First-principles data

| crystal | space group | case | lab value | theory | remark | volume [Å³ per atom] |
|---|---|---|---|---|---|---|
| beta-Si3N4 | P63/m | at 3 GPa | Si3N4 (P63/m) at ambient pressure: volume = 10.39 Å³/atom (200 K, diffraction) | r2SCAN+rVV10 | - | 10.2 |
| MoP2 | C2/m | at 6 GPa | - | DFT-PBEsol | - | 13.9 |
| PtBr2 | P21/c | - | - | DFT-r2SCAN | - | 28.9 |
| SrNiAuCd | R3m | +4.5% biaxial strain in the (11-20) plane | - | HISS | - | 24.9 |
| CuRh3 | I4/mmm | - | - | DFT-PBEsol | - | 13.0 |
| CdTa3B8 | P6/mmm | - | - | HISS+SOC | doubtful: the cell isn't fully relaxed | 9.7 |
| Cd2SiTe4 | I-42m | - | - | DFT (LDA) | - | 31.7 |
| TiV2Cu | F-43m | - | - | vdW-DF-C09 | - | 13.3 |
| Ti2W2C3 | I4/mmm | - | - | DFT-PBEsol | - | 11.3 |
| ZrSiC2 | P3m1 | - | - | DFT (LDA) | - | 13.0 |
| In3P2As | P3m1 | - | - | GFN1-xTB (tight binding) | - | 27.0 |
| Rb4HCl2Br | P2/m | - | - | B1WC | - | 35.2 |
| Ti2CuAg3 | P-6m2 | - | - | DFT-HSE06 | - | 16.2 |
| Mn3V2O8 | P-1 | - | Mn3V2O8 (Cmce): volume = 11.96 Å³/atom (153 K, diffraction) | DFT-HSE06 | - | 13.3 |
| Ba2Cu2HfS5 | C2/m | - | - | SOGGA | - | 20.9 |
| VTi2SiC4 | P3m1 | - | - | r2SCAN+SOC | - | 11.9 |